MnSrAs (space group P4/nmm, No. 129), at 4.5 GPa by HSEsol (remark: doubtful: it relaxed to a cell whose proportions differ from the given one's by over 8%) → magnetic moment per atom 1.34 μB/atom
Ga5P2AsSb2 (space group I-4m2, No. 119) by r2SCAN → length of lattice vector a 4.079 angstrom, lattice parameter c 28.84 angstrom, density ρ 5.045 g cm⁻³, average nearest-neighbor distance 2.477 angstrom
ZnFe2Sc2 (space group Immm, No. 71) by PBEsol → density of states N(E) averaged over approximately EF ± 0.2 eV 0.832 states/eV per atom, near-EF spin polarization -14.92 %, highest spin moment of any atom 0.832 μB
LaNaSeSO8 (space group P3m1), on the lattice of LaAgSeSO8 by evGW@r2SCAN → calculated min. direct gap 8.636 eV
Zn3MgTe4 (space group P-4m2, No. 115) by PBEsol → electron effective mass m* 0.10 m₀
open-framework Si (Si24) (space group Cmcm), +1.6% uniaxial strain along [001], other dimensions held by LDA (remark: doubtful: the result may have an error that comes from the set-up or the analysis) → electron effective mass m* 0.28 m₀ [experimental value: unstrained Si (phase not stated): electron mass 0.19 m_e (smallest effective mass)]
Mo2VTi2 (space group R-3m, No. 166), at 6 GPa by r2SCAN → length of lattice vector a 4.375 angstrom, lattice parameter c 13.48 angstrom, density ρ 7.546 g cm⁻³, average nearest-neighbor distance 2.628 angstrom, minimum distance from V to its nearest neighbors 2.700 angstrom, distance from V to its farthest first-shell neighbor 3.045 angstrom
phosphorus (space group Pa-3, No. 205), at 6 GPa by LDA → atomic volume 13.4 Å3/atom [experimental value: P (Cmce) at ambient pressure: volume 19.03 Å³/atom (293 K, diffraction)]